Computed values

cubic perovskite PdRbF3
functional: GGA-PBE
cell volume per atom: 17 A^3/atom

chalcopyrite CdGeP2 (I-42d, tetragonal)
functional: HSE
calculated band gap: 1.7 eV
observed: band gap 1.8 eV (chalcopyrite, 298 K)

AsO2Cl3 (P21)
functional: r²SCAN+D4
total magnetic moment per atom: 0.0 μB/atom

MgCuAcS3 (Cmcm, orthorhombic)
functional: DD-r²SCANH with spin-orbit coupling
calculated band gap: 2.5 eV

SnBiI2 (R-3m, rhombohedral)
functional: HSE
calculated E_g^dir: 0.60 eV

LiSiBO4 (I-4)
functional: GGA-PBE
ΔE_f: -2.5 eV atom⁻¹

Nb2CO (R-3m, rhombohedral)
functional: GGA-PBE
total magnetic moment per atom: 0.0 μB/atom

LuCe (R-3m, rhombohedral)
functional: r²SCAN
remark: the magnetic order is undecided
highest magnetic moment on any atom: 0.83 μB
volume magnetization μ_0M: 0.00 T
abs(P(E_F)): 0.0 %
energy by which FM order is favored over the best competing order: -4 meV per magnetic atom

Fe2Ti2GeAs (Pmc2_1, orthorhombic)
functional: r²SCAN
total magnetic moment per atom: 0.0 μB/atom

NaTl2 (I4/mmm)
functional: the RPA on formation and cohesion (on PBEsol's orbitals)
atomisation energy per atom within the random phase approximation (RPA): 1.86 eV atom⁻¹
random-phase-approximation (RPA) formation energy: -0.09 eV atom⁻¹

Fe2Cs2O3Se (Pnc2, orthorhombic)
functional: r²SCAN
total magnetic moment per atom: 0.0 μB/atom

MnLiTe2 (P312, trigonal)
functional: r²SCAN
density: 5.56 g/cm³
energy relative to competing phases: 54 meV per atom
cohesive energy: 3.03 eV atom⁻¹
DOS at E_F: 0.30 per eV per atom

B2 CsI
functional: DD-RSH-CAM with spin-orbit coupling
calculated difference between the lowest direct and fundamental band gaps (E_dir − E_g) in DD-RSH-CAM: 0.00 eV

NaCl-type BaS
functional: r²SCAN
electronic part of the relative permittivity at the r²SCAN level: 4.41
observed: electronic permittivity 4.64 (rock-salt)

Cr2AgTe4 (Fd-3m, cubic)
functional: GGA-PBE
density: 6.31 g/cm³
energy relative to competing phases: -32 meV per atom
cohesive energy: 3.11 eV atom⁻¹
DOS at E_F: 0.42 per eV per atom

K3ReO2C4N4 (P-1, triclinic)
functional: r²SCAN
total magnetic moment per atom: 0.0 μB/atom

WHfBaO6 (P312, trigonal)
functional: r²SCAN
calculated band gap: 3.8 eV

ramsdellite TiO2 (Pnma, orthorhombic)
functional: GGA-PBE
calculated band gap: 2.6 eV
observed: TiO2 (phase not stated): band gap 3.0 eV (bulk)

LuLiGe2O6 (P-31c, trigonal), compare: mixture
functional: LDA against the same mixture
formation energy with respect to competing phases (LDA): 53 meV per atom

AlZnKAs2 (P3m1, trigonal)
functional: r²SCAN+rVV10
calculated band gap: 1.0 eV

ReCoSr2O6 (P2_1/c, monoclinic)
functional: r²SCAN
cell volume per atom: 12 A^3/atom
observed: ReCoSr2O6 (I4/m): volume 12.30 Å³/atom (diffraction)

NaMnFeF7 (Cc)
functional: r²SCAN+U
density: 3.16 g/cm³
energy relative to competing phases: 39 meV per atom

Al3IrLu3Si2 (P-62m, hexagonal)
functional: GGA-PBE
cell volume per atom: 18 A^3/atom

LuFeF6 (R-3)
functional: r²SCAN+U
cell volume per atom: 15 A^3/atom

BiInAu2 (P-6m2, hexagonal)
functional: r²SCAN
calculated band gap: 0.0 eV

LuLa4S4Cl (I4/m, tetragonal)
functional: r²SCAN
K_0: 81 GPa

Mn2O3H3I (P2_1/m, monoclinic)
functional: r²SCAN
density: 3.67 g/cm³
energy relative to competing phases: -6 meV per atom
cohesive energy: 3.92 eV atom⁻¹

Ag4RbBr5 (I-4, tetragonal)
functional: r²SCAN
total magnetic moment per atom: 0.0 μB/atom

Lu3TeS2Br3 (P2_1/m, monoclinic), gap: HSE06, wavelength: 589, thickness: 500
functional: r²SCAN+D4 with independent particles and HSE06's gap, at 589 nm
refractive index at 589 nm (for photon energies below the direct gap): 2.36
Δn at 589 nm (for hν < direct E_g): 0.266

PdTeSe4 (P-1, triclinic)
functional: r²SCAN+rVV10
exfoliation energy (E_exf): 25.6 meV Å⁻²

SbAsCl5F3 (P-1, triclinic)
functional: r²SCAN+D4
cell volume per atom: 24 A^3/atom

WCl4 (P21/c)
functional: r²SCAN+rVV10
ΔE_f: -1.0 eV atom⁻¹
observed: WCl4 (C2/m): formation enthalpy -443 kJ/mol (298 K)